F6 Sc1 Tl1 [No. 148] | HSE06 (remark: without LO-TO splitting) | highest zone-center phonon frequency 613 cm-1
2H-TaS2 [P63/mmc], +3% biaxial strain in the (0001) plane | r²SCAN+D3(BJ) (remark: without LO-TO splitting) | highest zone-center phonon frequency 399 cm-1; vs observed: unstrained TaS2 (2H, P63/mmc): highest zone-centre phonon = 404 cm⁻¹ (single crystal, 300 K, Raman spectroscopy)
Br1 H3 O1 [No. 160] | r²SCAN+D3(BJ) (remark: without LO-TO splitting) | highest zone-center phonon frequency 2975 cm-1
hexagonal Ni$_{3}$Sn, uniaxial strain ∥ [1$\bar{1}$00]: -2.4% | PBEsol (remark: without LO-TO splitting) | highest zone-center phonon frequency 281 cm-1
Cr1 V3 [No. 123] | PBEsol (remark: without LO-TO splitting) | highest zone-center phonon frequency 302 cm-1
Ba1 Mn1 Sb1 [No. 129] | PBEsol (remark: not the ground state; without LO-TO splitting) | highest zone-center phonon frequency 172 cm-1
Al1 Bi1 Te1 Zn1 [No. 160] | PBEsol (remark: without LO-TO splitting) | highest zone-center phonon frequency 301 cm-1
Fr1 S2 Sc1 [No. 194], lattice parameters set to FrScSe$_{2}$ values | HSE06 (remark: without LO-TO splitting) | highest zone-center phonon frequency 327 cm-1
Br6 Cs2 Ge1 Pb1 [No. 148], pressurized to 3 GPa | r2SCAN (remark: without LO-TO splitting) | highest zone-center phonon frequency 185 cm-1
Cu2 Ge2 Sc1 Y1 [No. 156], lattice parameters set to YScAu$_{2}$Ge$_{2}$ values | SevenNet-l3i5 (machine-learned potential) (remark: without LO-TO splitting) | highest zone-center phonon frequency 162 cm-1
LaCuAl2Ga [I4mm], -1.5% biaxial strain in the (001) plane | PBEsol (remark: without LO-TO splitting) | highest zone-center phonon frequency 304 cm-1
As1 Ga4 P2 Sb1 [No. 156], uniaxial strain ∥ [1$\bar{1}$00]: +1% | r2SCAN (remark: without LO-TO splitting) | highest zone-center phonon frequency 365 cm-1
Mg2 Pb1 Se4 [No. 121] | HSE06 (remark: without LO-TO splitting) | highest zone-center phonon frequency 277 cm-1
B2 N1 P1 [No. 115] | PET-OMat-S (machine-learned potential) (remark: without LO-TO splitting) | highest zone-center phonon frequency 942 cm-1
In2 Ta1 Ti3 [No. 123], pressurized to 10 GPa | MACE-MPA-0 (machine-learned potential) (remark: without LO-TO splitting) | highest zone-center phonon frequency 259 cm-1
C1 Ge4 Si1 [No. 156], uniaxially strained by +2.25% along [1$\bar{1}$00], zero transverse strain | LDA (remark: without LO-TO splitting) | highest zone-center phonon frequency 647 cm-1
K1 O3 Ti1 [No. 12], lattice parameters set to KHfO$_{3}$ values | HSE06 (remark: without LO-TO splitting) | highest zone-center phonon frequency 900 cm-1
wolframite-type ScNbO$_{4}$, uniaxial strain ∥ [001]: -1% | PBEsol (remark: without LO-TO splitting) | highest zone-center phonon frequency 808 cm-1
NbRuMo4 [Cmm2] | PBEsol (remark: without LO-TO splitting) | highest zone-center phonon frequency 258 cm-1
rhombohedral As$_{2}$Te$_{3}$, +1.6% equibiaxial strain in (0001), other strain components zero | BEEF-vdW (remark: without LO-TO splitting) | highest zone-center phonon frequency 186 cm-1; vs observed: unstrained As2Te3 (R-3m): highest zone-centre phonon = 198.3 cm⁻¹ (powder, 295 K, Raman scattering)
Au1 Cl4 Cs5 [No. 139], lattice parameters set to Cs$_{5}$AuBr$_{4}$ values | r2SCAN (remark: without LO-TO splitting) | highest zone-center phonon frequency 120 cm-1
Pt1 S1 [No. 131], uniaxial strain ∥ [100]: -1.5% | WC (remark: without LO-TO splitting) | highest zone-center phonon frequency 473 cm-1
Ag1 F5 Rb2 [No. 123] | r2SCAN (remark: without LO-TO splitting) | highest zone-center phonon frequency 507 cm-1
ordered PtI$_{0.5}$Br$_{1.5}$ [No. 1] | r2SCAN (remark: without LO-TO splitting) | highest zone-center phonon frequency 236 cm-1
Cu2HgSnTe4 [I-42m], +0.75% shear strain between [110] and [001] | PBEsol (remark: without LO-TO splitting) | highest zone-center phonon frequency 184 cm-1
Cu3 Sb2 Y1 [No. 164] | PBEsol (remark: without LO-TO splitting) | highest zone-center phonon frequency 191 cm-1
In1 Li1 Te2 [No. 164], uniaxial strain ∥ [11$\bar{2}$0]: -0.75% | PET-OMat-S (machine-learned potential) (remark: without LO-TO splitting) | highest zone-center phonon frequency 216 cm-1
Ta1 Te4 [No. 124], sheared by +1.12% between the [110] and [001] axes | PET-OMat-S (machine-learned potential) (remark: without LO-TO splitting) | highest zone-center phonon frequency 177 cm-1
VCu3 [Pm-3m] | MACE-MPA-0 (machine-learned potential) (remark: without LO-TO splitting) | highest zone-center phonon frequency 208 cm-1
Ag1 Ni2 S4 V1 [No. 111], uniaxial strain ∥ [110]: +1.2% | MACE-MPA-0 (machine-learned potential) (remark: without LO-TO splitting) | highest zone-center phonon frequency 368 cm-1
Al1 Nb1 Ni1 Ru1 [No. 119] | SevenNet-l3i5 (machine-learned potential) (remark: without LO-TO splitting) | highest zone-center phonon frequency 304 cm-1
ε-Ag$_{3}$Sn, uniaxial strain ∥ [010]: -0.75% | PET-MAD-S 1.6 (machine-learned potential) (remark: without LO-TO splitting) | highest zone-center phonon frequency 150 cm-1